SbAsSe3 (Pnma) by HSE06 → calculated band gap Eg 0.9 eV
Cs2Cd2S3 (C2/m) by HSE06 → calculated band gap Eg 2.5 eV
Na1 S5 Ta1 (P2_1/c, monoclinic) by r2SCANh → calculated band gap Eg 2.2 eV
In4 Li3 Y1 (R-3m, rhombohedral) by r2SCAN → calculated band gap Eg 0.0 eV
Al3 N4 Sc1 (Cm, monoclinic) by GW (G0W0 from r2SCAN) → calculated band gap Eg 5.4 eV
MgHgTe2 (I-42d) by G0W0 with spin-orbit coupling → calculated band gap Eg 1.6 eV
Sc2TeO6 (P212121) by DD-RSH-CAM with spin-orbit coupling → calculated band gap Eg 6.8 eV
Cu3VO4 (copper(I) orthovanadate) (I-42m, tetragonal) by r2SCAN+U → calculated band gap Eg 1.1 eV [lab value: optical gap 1.17 eV (roughly, at an unstated temperature, by diffuse reflectance, on a powder)]
Pb1 Sn4 Te5 (I4/mmm, tetragonal) by r2SCAN+rVV10 → calculated band gap Eg 0.2 eV
SrGeTeO6 (P312) by r2SCAN → calculated band gap Eg 4.0 eV
wurtzite beryllium monoxide (P6_3mc, hexagonal) by HSEsol → calculated band gap Eg 9.7 eV [lab value: band gap 10.6 eV]
As1 Be2 P3 Sn2 (C2, monoclinic) by HSE06 → calculated band gap Eg 1.5 eV
Cr8 Ru1 (R-3, rhombohedral) by r2SCAN → calculated band gap Eg 0.0 eV
IrAs2 (iridium diarsenide) (P-1, triclinic) by r2SCAN+D4 → calculated band gap Eg 0.0 eV [lab value: IrAs2 (arsenopyrite type, P21/c): optical gap 1.0 eV (powder, 298 K, approximate value, diffuse reflectance)]
Cu2 Ga2 Se1 Te3 (C2, monoclinic) by HSEsol → calculated band gap Eg 1.4 eV
hexagonal diyttrium dioxide sulfide (P-3m1, trigonal) by HSE06 → calculated band gap Eg 4.1 eV [lab value: band gap 4.8 eV]
Ag2HgSiSe4 (I-4) by an optimally tuned hybrid with spin-orbit coupling → calculated band gap Eg 1.6 eV
In1 Sb1 Te2 (R3m, rhombohedral) by HSE06 (remark: without spin-orbit coupling) → calculated band gap Eg 0.3 eV
Al1 C1 Dy1 O1 (P6_3mc, hexagonal) by r2SCAN (remark: 4f levels left out) → calculated band gap Eg 1.6 eV
Pd2 Si2 Sr1 (I4/mmm, tetragonal) by r2SCAN → calculated band gap Eg 0.0 eV
MnGa2O4 (manganese gallium oxide) (Imma, orthorhombic) by r2SCAN → calculated band gap Eg 0.0 eV
Li1 Mg1 Na1 S2 (P3m1, trigonal) by r2SCAN → calculated band gap Eg 3.5 eV
As6 Ca5 Ga2 (Pbam, orthorhombic) by an optimally tuned hybrid with spin-orbit coupling → calculated band gap Eg 0.8 eV
Co15 Ho2 Ni2 (R-3m, rhombohedral) by r2SCAN (remark: 4f levels left out) → calculated band gap Eg 0.0 eV
Sb1 Sc5 Te4 (I4/m, tetragonal) by r2SCAN+rVV10 → calculated band gap Eg 0.0 eV
Hg1 S1 Sn1 (P2_1/m, monoclinic) by HSE06 → calculated band gap Eg 0.8 eV
Ag2 S4 Si1 Sr1 (I222, orthorhombic) by TASK → calculated band gap Eg 1.9 eV [lab value: Ag2 S4 Si1 Sr1 (tetragonal Ag2BaGeS4 type, I-42m): band gap 2.08 eV (powder, diffuse reflectance)]
YWN2 (P-1) by HSE06 → calculated band gap Eg 0.5 eV
Ca1 Cd3 O4 (Cmmm, orthorhombic) by DD-RSH-CAM with spin-orbit coupling → calculated band gap Eg 2.4 eV
Ga1 S6 Y3 (Cmc2_1, orthorhombic) by DD-r2SCANH with spin-orbit coupling → calculated band gap Eg 3.5 eV [lab value: band gap 2.88 eV (powder, optical absorption edge)]
Al1 C1 N1 Si1 (P3m1, trigonal) by DD-RSH-CAM → calculated band gap Eg 5.0 eV
M'-lutetium orthotantalate (P2/c, monoclinic) by HSE06 → calculated band gap Eg 5.8 eV